Calculated properties

We ran DFT (PBE) on MnCoPb(11-20) surface (P63/mmc, no. 194) (6.7 Å film) and found that its vacuum work function is 4.23 eV. We ran DFT (PBE) on CuAl2-type Ta2Ni(101) surface (9.6 Å film) and found that its vacuum work function is 4.25 eV. When ordered Zr0.5Ti0.5Si2(110) surface (F222, no. 22) (6.4 Å film) is calculated with RPBE, the vacuum work function is 3.84 eV. We ran DFT-LDA on a (111) slab of Ru2P (diruthenium phosphide) (Fm-3m, no. 225) (9.5 Å film) and found that its vacuum work function is 5.03 eV. When a (110) film of Cs (about 8 Å thick) is calculated with PBE+SOC, the vacuum work function is 0.52 eV. We ran DFT (PBEsol) on a (10-10) slab of AuSn (about 8 Å thick, with Pd for the outermost Sn) and found that its vacuum work function is 5.18 eV. Experiment gives NiSi2 (Fm-3m) a work function of 5.03 eV. When the (110) surface of NiSi2 (Fm-3m) (7.6 Å film) is calculated with DFT (PBE), the vacuum work function is 4.50 eV. When a nanosheet of ZrBr (zirconium monobromide) (R-3m, no. 166) (2 layers) is calculated with rev-vdW-DF2 (remark: doubtful), the vacuum work function is 3.72 eV. We ran PBE+D3(BJ) on a nanosheet of ZnSiCS (R3m, no. 160) (1 layer) (remark: doubtful) and found that its vacuum work function is 3.95 eV. We ran r2SCAN+D3(BJ) on a nanosheet of 4H(b)-tantalum diselenide (1 layer) and found that its vacuum work function is 4.73 eV. When a (0001) slab of Ti (titanium) (about 12 Å thick) is calculated with WC, the vacuum work function is 4.54 eV. When AuSn2(001) surface (I4/mmm, no. 139) (6.5 Å film) is calculated with rev-vdW-DF2, the vacuum work function is 4.36 eV. Measurements on the (110) surface of NiAl (Pm-3m) find a work function of 4.8 eV (single crystal, (110) face). We ran DFT (PBEsol) on B2 nickel monoaluminide(110) surface (Pm-3m, no. 221) (12.1 Å film) and found that its vacuum work function is 4.88 eV. When a nanosheet of AgSiF6 (P-1, no. 2) (1 layer) is calculated with PBE+D3(BJ), the vacuum work function is 8.56 eV. When a (111) slab of LuGa3 (about 10 Å thick, with Tl for the outermost Ga) is calculated with PBE+D3(BJ), the vacuum work function is 3.98 eV. Measurements on Ag (phase not stated) find a work function of 4.6 eV (polycrystal, Richardson value with fitted prefactor, thermionic emission). We ran DFT (PBEsol) on the (0001) surface of 4H-Ag (P63/mmc) (7.0 Å film) (remark: doubtful: the k-mesh, or the interpolation on it, may be too coarse) and found that its vacuum work function is 4.62 eV.